Calculations on Ag2Ga2S3O (C2) with SevenNet-l3i5 (machine-learned potential) yield a heat of formation of -0.65 eV atom⁻¹. With DFT-HSE06, we obtain for a Re-for-Mo substitution (12-fold site) in Mo₃Al₈ (C2/m, no. 12) (substituted fraction x = 1/9) a D(E) averaged from about 0.4 eV below to about 0.4 eV above E_F of 0.155 states/eV per atom. With DFT (LDA), we obtain for a Pb-for-Ga substitution in Co₇Ga (Fm-3m, no. 225) (substituted fraction x = 1/4) (remark: doubtful: it includes the strain energy of another functional's geometry) a substitutional energy of 2.76 eV. Calculations on the (110) facet of Ca₂YZn₃ (P4/mmm, no. 123) (film 7.6 angstroms in thickness) with DFT-HSE06 yield an electron work function of 3.30 eV. With DFT-HSE06, we obtain for the (100) surface of Cs2SnCl4Br2 (I4/mmm) (3.8 Å film) a surface energy γ of 0.10 J/m². Calculations on the (101) surface of Zr4AuGe (P4/mcc) (6.3 Å film) with DFT-PBEsol yield a surface energy γ of 1.84 J/m². With PET-MAD-S 1.6+D3(BJ) (machine-learned potential), we obtain for a S-for-Se substitution in ordered CaSe₀.₂₅Te₀.₇₅ (Cmmm, no. 65) (substituted fraction x = 1/4) a substitutional energy of -0.19 eV. Calculations on the neutral S vacancy (site 3 of 3) in NbW₃S₃Se₅ (Pm, no. 6) (24-atom supercell, referenced to the pure elements) with DFT-HSE06 (remark: doubtful: it includes the strain energy of another functional's geometry) yield a ΔE_f of 3.62 eV. With TM, we obtain for skippenite (Bi₂Se₂Te) a computed widest band gap in the vicinity of the Fermi level of 0.900 eV and a computed HOMO-LUMO gap of 0.900 eV. Experiment gives Bi2Se2Te (alloy, R-3m) a band gap of 0.25 eV (ARPES at 10-80 K). With DFT-PBEsol, we obtain for an Ag-for-Ta substitution in tantalum disilicide (P3₁12, no. 151) (substituted fraction x = 1/9) a substitutional energy of 3.72 eV. With PET-MAD-S 1.6 (machine-learned potential), we obtain for Tl₂Pb₂Se₃ (C2/m, no. 12) a lowest q = 0 optical phonon frequency ν_opt (minus sign if imaginary) of 32.82 cm-1. Calculations on the neutral Zn vacancy (site 5 of 6) in Mg₃Zn₈Ga (Cm, no. 8) (36-atom supercell, referenced to the pure elements) with DFT (LDA) (remark: doubtful: it includes the strain energy of another functional's geometry) yield a ΔE_f of 0.79 eV. With DFT-HSE06, we obtain for Ge substituting for Ga in Ta10Ga6C (P-31m) (1 in 12) a D(E) averaged from about 0.4 eV below to about 0.4 eV above E_F of 0.341 states/eV per atom. Calculations on the (100) facet of LaAu₂Ag₂ (I4/mmm, no. 139) (film 6.0 angstroms in thickness) with DFT-HSE06 yield a D(E) averaged from about 0.2 eV below to about 0.2 eV above E_F of 0.387 states/eV per atom. Calculations on the neutral N vacancy (site 2 of 3) in LuTaN₂O (Pmc2₁, no. 26) (40-atom supercell, referenced to the pure elements) with DFT-r2SCAN yield a ΔE_f of 3.77 eV. With HISS, we obtain for the (100) surface of MgZnO2 (P-4m2) (14.6 Å film) (remark: doubtful: it includes the strain energy of another functional's geometry) a surface energy γ of 1.28 J/m². With optB86b-vdW, we obtain for an As-for-Si substitution in Ir₃NiSi₂ (P-4m2, no. 115) (substituted fraction x = 1/8) a D(E) averaged from about 0.4 eV below to about 0.4 eV above E_F of 0.593 states/eV per atom. With DFT-PBEsol, we obtain for LaIr₂CoAl₄ (R-3m, no. 166) a D(E) averaged from about 0.4 eV below to about 0.4 eV above E_F of 0.434 states/eV per atom. With DFT-r2SCAN, we obtain for a Sn-for-Zn substitution (next to 8 Mg and 4 Zn) in ordered Mg₀.₆₂₅Zn₀.₃₇₅ (C2/m, no. 12) (substituted fraction x = 1/12) (remark: doubtful) a substitutional energy of 0.32 eV. With DFT-PBEsol, we obtain for the (100) facet of AuAl (Pnma, no. 62) (film 9.3 angstroms in thickness) a computed band gap of 0.00 eV. Measurements on bulk AuAl (phase not stated) find a band gap of 0 eV (metallic, no gap). Calculations on a neutral Ti-on-Pd antisite defect in TiPdGe (P-6m2, no. 187) (36-atom supercell, referenced to the pure elements) with WC (remark: doubtful: it includes the strain energy of another functional's geometry) yield a ΔE_f of 1.15 eV. With DFT-PBEsol, we obtain for the (110) facet of Ti₄Nb₄Ir (I4/mmm, no. 139) (film 13.6 angstroms in thickness) an electron work function of 4.79 eV. Calculations on the (001) surface of SrSnS2 (P21/m) (11.8 Å film) with DFT-r2SCAN yield a surface energy γ of 0.41 J/m². With OFR2, we obtain for a Cd-for-Ca substitution in Ba₂CaBiO₆ (R-3, no. 148) (substituted fraction x = 1/4) a D(E) averaged from about 0.4 eV below to about 0.4 eV above E_F of 0.839 states/eV per atom.